Computed values

HSEsol gives the As5BGa2In2 (0 1 0) surface (space group Cm) (5.9 Å thick layer) a VBM depth below vacuum of 5.41 eV.

DFT-r2SCAN predicts that the point defect Se_Br in a sheet of BrCaO (site fraction 1/8) (remark: doubtful) has a VBM depth below vacuum of 6.97 eV.

DFT-r2SCAN predicts that TiAg2Al (space group P4/mmm) has a cell parameter a of 2.975 Å, a unit-cell edge length c of 7.514 Å, a theoretical density of 7.258 g/cm³, a mean nearest-neighbour distance of 2.780 Å and a shortest interatomic contact of 2.739 Å.

evGW0@r2SCAN predicts that Hg3MgSe2Te2 (space group Cmm2) has a computed largest energy gap near the Fermi level of 0.452 eV and a computed electronic gap between occupied and empty levels of 0.452 eV.

DFT-r2SCAN gives the point defect Y_Ca in CaPt3Sc2 (space group P4/mmm) (site fraction 1/4) a substitutional energy of -0.52 eV.

N12 gives the point defect H_i (q = 0) in antiperovskite Co3NPd (periodic cell with 35 atoms) a mean density of states in a window of roughly ±0.4 eV centred on EF of 1.200 states/eV per atom, a spin polarization ratio near the Fermi energy of -56.19 %, a net spin magnetisation per cell of 33.07 μB and a largest atomic spin magnetic moment of 1.480 μB.

DFT-r2SCAN predicts that the point defect C_i (q = 0) in CCoZr (space group P-62m) (pure-element reservoirs, 27-atom supercell) has an E_f of 0.15 eV.

r2SCAN+SOC predicts that the point defect V_S (q = 0) in La2Nb2O5S2 (space group I4/mmm) (pure-element reservoirs, 33-atom supercell) (remark: doubtful: it includes the strain energy of another functional's geometry) has an E_f of 4.26 eV.

DFT-r2SCAN gives the AlNiSc (10-10) surface (space group P-62m) (17.7 Å thick layer) a mean density of states in a window of roughly ±0.2 eV centred on EF of 0.770 states/eV per atom.

HSE12s gives the indium phosphate (1 0 0) surface (space group I-4) (5.2 Å thick layer) an electron affinity (EA) of 4.56 eV.

HISS gives the point defect V_Mg (q = 0) (site 2 of 5) in CaHfMg14 (space group P4/mmm) (periodic cell with 32 atoms) a mean density of states in a window of roughly ±0.4 eV centred on EF of 0.466 states/eV per atom.

DFT-PBEsol gives a (010) film of MgTiAu4 (about 9 Å thick ({001} on the underlying tetragonal axes), with Ag for the outermost Au) a mean density of states in a window of roughly ±0.2 eV centred on EF of 0.816 states/eV per atom.

DFT-PBEsol predicts that the (0001) surface of HoOF (space group R-3m) (6.3 Å film) has a largest atomic spin magnetic moment of 3.861 μB.

DFT (LDA) predicts that the (100) surface of FeRh2Pt (space group I-4m2) (7.6 Å film) (remark: doubtful: it includes the strain energy of another functional's geometry) has a surface energy per unit area of 2.79 J m-2.

DFT-HSE06 predicts that the point defect Ge_P (next to 1 Al, 2 Ga and 1 In) in Al3Ga4InP8 (space group P-42m) (site fraction 1/16) has a computed largest energy gap near the Fermi level of 1.452 eV and a computed electronic gap between occupied and empty levels of 0.000 eV.

DFT-HSE06 gives the NbPd8Ti2 (0 0 1) surface (space group C2/m) (12.0 Å thick layer) a computed Eg of 0.00 eV.

SG4 gives magnesium aluminate spinel a bulk modulus of 192 GPa. In experiments on it, the bulk modulus is 194 GPa (cubic spinel, single crystal, high-pressure single-crystal XRD).

DFT-r2SCAN predicts that the CGe2Si2 (0 1 0) surface (space group Cm) (3.6 Å thick layer) has a surface energy per unit area of 0.97 J m-2.

DFT-r2SCAN predicts that CN3VW3 (space group P3m1) has a formation energy of -0.44 eV/atom.

DFT-HSE06 predicts that Ge2Rh2U (space group P4/nmm) (remark: not the ground state) has a mean density of states in a window of roughly ±0.2 eV centred on EF of 0.347 states/eV per atom, a spin polarization ratio near the Fermi energy of 8.44 % and a largest atomic spin magnetic moment of 2.151 μB.

HISS predicts that a neutral As-on-P antisite (site 1 of 6) in In7P6As (space group P1) (28-atom cell) has a computed largest energy gap near the Fermi level of 1.627 eV and a computed electronic gap between occupied and empty levels of 1.627 eV.

DFT-r2SCAN predicts that the point defect V_In (q = 0) in AlIn2La6 (space group P31m) (pure-element reservoirs, 27-atom supercell) has an E_f of 2.03 eV.

HSE06+D3(BJ) predicts that a sheet of HfTeSe4 (space group P2/m) (4 layers) has an average electron effective mass of 0.16 m_e.

PET-OMat-S (machine-learned potential) predicts that the point defect Zn_Ga in C2GaSTi4 (space group P-6m2) (site fraction 1/4) has a substitutional energy of 0.83 eV.